First-principles data

formula	symmetry	system	method	remark	result	experiment
naquite (FeSi)	-	-	rVV10	without LO-TO splitting	top zone-centre optical mode 464 1/cm	highest zone-centre phonon 454 cm⁻¹ (cubic B20, single crystal, 4 K, far-infrared reflectivity)
chalcopyrite CuGaTe$_2$	-	at the r2SCAN+rVV10 geometry	DD-r²SCANH with spin-orbit coupling	-	theoretical energy band gap 1.07 eV	band gap 1.24 eV (300 K, p-type)
Hg1 In2 Se4	I$\bar{4}$, no. 82	-	AM05	-	cell length a 5.917 Å; unit-cell parameter c 11.641 Å	a = 5.764, c = 11.8 Å (defect chalcopyrite, 298 K)
Ruddlesden–Popper Sr3Ti2O7	I4/mmm	-	HSE06 hybrid DFT	-	formation energy per atom -3.21 eV/atom	-
SbF3	Ama2	-	RPBE	-	cell length a 7.391 Å; unit cell dimension b 8.726 Å; unit-cell parameter c 5.651 Å	a = 7.26, b = 7.46, c = 4.95 Å (diffraction, on the paper's own axes)
I1 Sb1 Se1	Pnma, no. 62	-	r²SCAN, corrected for spin-orbit coupling	-	formation energy per atom -0.35 eV/atom	formation enthalpy -77.31 kJ/mol (powder, 298 K, electromotive force)
A15 Mo3Ga	Pm-3n	-	revTPSS	-	mean atomic volume 14.9 Å^3/atom	volume 15.05 Å³/atom (2 K, diffraction)
cubic Rb$_2$TeBr$_6$	-	at the r2SCAN+rVV10 geometry	G0W0 from PBE	-	theoretical direct band gap 3.45 eV	-
Ba1 F4 Mn1	Cmc2$_1$, no. 36	-	DFT-LDA	-	elastic stiffness coefficient c$_{33}$ 66.1 GPa; elastic stiffness coefficient c$_{44}$ 21.7 GPa; elastic stiffness coefficient c$_{66}$ 25.0 GPa	-
Cu2 Rb1 S4 V1	Ama2, no. 40	-	r²SCAN0	-	cell length a 7.431 Å; unit cell dimension b 18.388 Å; unit-cell parameter c 5.417 Å	a = 7.382, b = 18.187, c = 5.413 Å (293 K, diffraction, on the paper's own axes)
rock-salt RbI	Fm-3m	-	PBE0	-	high-frequency relative permittivity 2.59	electronic permittivity 2.6 (NaCl type, infrared reflectivity oscillator fit)
Na1 S2 Yb1	R$\bar{3}$m, no. 166	-	HSE06+D3	-	mean atomic volume 20.7 Å^3/atom	volume 21.68 Å³/atom (293 K, diffraction)
Ag8SnSe6	Pmn21	on the r2SCAN structure	B3LYP	it relaxed far from the starting structure	theoretical direct band gap 1.10 eV	band gap 0.82 eV
isoferroplatinum (FePt$_3$)	-	-	r²SCANh	-	mean atomic volume 14.7 Å^3/atom	volume 14.42 Å³/atom (diffraction)
Bi2Ge3O9	P63/m	-	HSE06 hybrid DFT	-	theoretical energy band gap 4.68 eV	-
Sc5 Sn3	P6$_3$/mcm, no. 193	-	PBE0	-	formation energy per atom -0.75 eV/atom	-
Te3 Tl2	Cc, no. 9	at the r2SCAN+rVV10 geometry	PBEsol with ACBN0's U's	-	theoretical energy band gap 0.59 eV	Te3 Tl2 (C2/c): band gap 0.68 eV
rock-salt NaI	-	-	PET-OMAD, Reuss's bound at 300 K, on a structure that the potential relaxed and DFT didn't	-	K$_0$ 13 GPa	bulk modulus 14.87 GPa (298 K, isothermal)
dolomite CaMg(CO$_3$)$_2$	R$\bar{3}$, no. 148	-	vdW-DF2	-	K$_0$ 91 GPa	bulk modulus 94 GPa (dolomite)
cubic Mg$_2$Ge	-	-	B3LYP	-	theoretical direct band gap 2.03 eV	smallest direct gap 1.64 eV
defect chalcopyrite ZnGa$_2$Se$_4$	I$\bar{4}$, no. 82	-	MS2	-	mean atomic volume 24.1 Å^3/atom	-
Ca2 Ge1	Pnma, no. 62	-	r2SCAN meta-GGA	-	theoretical direct band gap 0.60 eV	-
MnP-type IrSi	Pnma, no. 62	-	rev-vdW-DF2	-	mean atomic volume 14.3 Å^3/atom	volume 13.99 Å³/atom (diffraction)
gamma-CuBr	F$\bar{4}$3m, no. 216	-	PBE0	-	elastic stiffness coefficient c$_{33}$ 50.7 GPa; elastic stiffness coefficient c$_{44}$ 17.0 GPa; elastic stiffness coefficient c$_{66}$ 17.0 GPa	C44 14.7 GPa